Calculated properties

| crystal | space group | case | functional | remark | result | measured |
|---|---|---|---|---|---|---|
| HfTiSiGe | Pmmm | - | PBEsol | - | calculated energy gap 0.00 eV | - |
| H2HgSnO4 | #26 | +2% biaxial strain in the (001) plane | mBJ | - | calculated energy gap 1.70 eV | - |
| Co3O4 (cobalt(II,III) oxide) | #227 | - | PBE | - | lattice parameter a 8.101 Å; density 6.017 g/cm^3; average distance from each atom to its closest neighbor 1.929 Å; shortest Co–neighbor distance in the first coordination shell 1.928 Å; maximum first-shell Co–neighbour separation r_max 1.932 Å | a = 8.08 Å (spinel), density 6.07 g/cm³ (cubic, 298 K) |
| NbTaLi2O6 | #146 | +1.2% uniaxial strain along [0001] | MACE-MPA-0 (machine-learned potential) | - | total energy per atom referenced to zero strain 0.904 meV atom⁻¹; σ_uniaxial (tensile > 0) 2.224 GPa | - |
| colquiriite-type CrCaLiF6 | - | - | PBE+U | - | cell volume per atom 12.8 Å3/atom | - |
| GeZrSi2O8 | #119 | - | RPBE | doubtful: it includes the strain energy of another functional's geometry | ΔH_f -2.17 eV per atom | - |
| zinc-blende gallium nitride | #216 | - | HSE03 | - | calculated minimum direct energy gap 2.568 eV | band gap 3.28 eV (zincblende) |
| SnAgAs | #131 | on the lattice of AgPbAs | PBE | - | DOS within ~0.2 eV of E_F 0.308 states/eV per atom | - |
| In4Al2N3P3 | Cm | +4.5% shear strain between [010] and [100] | PBE | - | DOS within ~0.4 eV of E_F 0.106 states/eV per atom; total energy per atom referenced to zero strain 3.989 meV atom⁻¹; shear stress 1.510 GPa | - |
| Ti3Zr2Hf2N7 | #160 | +0.75% biaxial strain in the (0001) plane | LDA | - | cell volume per atom 10.5 Å3/atom | - |
| Sn2AuNi3 | #164 | - | MACE-MPA-0 (machine-learned potential) | - | cell volume per atom 15.2 Å3/atom | - |
| Zr3Hf4C3N4 | #107 | +1% uniaxial strain along [100] | PBE | - | length of lattice vector c 32.28 Å; density 10.38 g/cm^3; average distance from each atom to its closest neighbor 2.288 Å; shortest C–neighbor distance in the first coordination shell 2.261 Å; maximum first-shell C–neighbour separation r_max 2.317 Å; mean lateral strain ε_lat -0.218 % | - |
| AlInSc2N4 | #160 | +1.5% biaxial strain in the (0001) plane | LAK | - | calculated minimum direct energy gap 2.388 eV | - |
| 3R-molybdenum disulfide | - | at 0.5 GPa | PBE+D3(BJ) | - | lattice parameter a 3.148 Å; length of lattice vector c 17.83 Å; density 5.212 g/cm^3; average distance from each atom to its closest neighbor 2.397 Å; shortest S–neighbor distance in the first coordination shell 2.396 Å; maximum first-shell S–neighbour separation r_max 2.398 Å | MoS2 (3R, R3m) at ambient pressure: density 5.0098 g/cm³ (single crystal); MoS2 (rhombohedral, R3m) at ambient pressure: a = 3.16, c = 18.45 Å |
| Al4Ba | #139 | at 1 GPa | WC | - | calculated energy gap 0.00 eV | - |
| Mg2Si (magnesium silicide) | #225 | - | PET-OMAD-S (machine-learned potential) | without LO-TO splitting | highest Γ-point phonon frequency 279 cm-1 | highest zone-centre phonon 266.9 cm⁻¹ (300 K, infrared-active TO mode) |
| IrNiCo10 | #156 | - | PET-OMat-S (machine-learned potential) | - | ΔH_f 0.03 eV per atom | - |
| VHf3Si8 | #21 | - | PET-OMat-S (machine-learned potential) | without LO-TO splitting | highest Γ-point phonon frequency 393 cm-1 | - |
| Zn3GeO4 | R3m | - | LDA | - | calculated energy gap 0.23 eV | - |
| BaSrTi2O6 (BST50) | #123 | -0.75% uniaxial strain along [001] | PBE | without LO-TO splitting | highest Γ-point phonon frequency 705 cm-1 | - |
| ScBe5 | #191 | -1% biaxial strain in the (0001) plane | LDA | - | DOS within ~0.2 eV of E_F 0.283 states/eV per atom; total energy per atom referenced to zero strain 1.700 meV atom⁻¹; average of the two in-plane principal stresses (tension taken as positive) -2.760 GPa | - |
| wurtzite SiGe | P63mc | -2.25% uniaxial strain along [1-100], other dimensions held | PET-MAD-S 1.6 (machine-learned potential) | - | lowest zone-center optical phonon frequency (negative if imaginary) 81.68 cm-1 | - |
| IrWO4 | #113 | - | PBEsol | - | calculated energy gap 0.00 eV | - |
| Sc3InN4 | Pm-3m | - | PBE | - | cell volume per atom 11.9 Å3/atom | - |
| ScYSb4 | #38 | -1.2% biaxial strain in the (100) plane | PBE | - | lattice parameter a 4.468 Å; b-axis lattice constant 4.262 Å; length of lattice vector c 16.31 Å; density 6.639 g/cm^3; average distance from each atom to its closest neighbor 3.122 Å; shortest Sc–neighbor distance in the first coordination shell 3.128 Å | - |
| Al2LaGe2 | #164 | +1.5% biaxial strain in the (0001) plane, other dimensions held | PBE | - | lowest zone-center optical phonon frequency (negative if imaginary) 90.72 cm-1 | - |
| SnHfS4 | #156 | -1% biaxial strain in the (0001) plane | PBE+D3(BJ) | - | cell volume per atom 21.9 Å3/atom | - |
| MnSe2 (manganese diselenide) | #205 | spins alternating (111) planes | LDA | - | net magnetization 0.00 μB/atom | MnSe2 (P-3m1): saturation moment per atom 1.3 μB (monolayer, film, approximate, MBE-grown on GaSe-seeded GaAs) |
| ZnMgTe2 | #156 | - | HSE06 | - | calculated minimum direct energy gap 2.246 eV | - |
| SnTiPb2O6 | #225 | +2% uniaxial strain along [110], other dimensions held | LDA | - | calculated minimum direct energy gap 2.213 eV | - |
| Cs2PdBr4 (cesium tetrabromopalladate(II)) | #123 | - | PBEsol | doubtful | hole effective mass (harmonic mean over directions) 3.233 m_0 | - |
| VWSi | #107 | - | PET-OMat-S (machine-learned potential) | - | ΔH_f -0.22 eV per atom | - |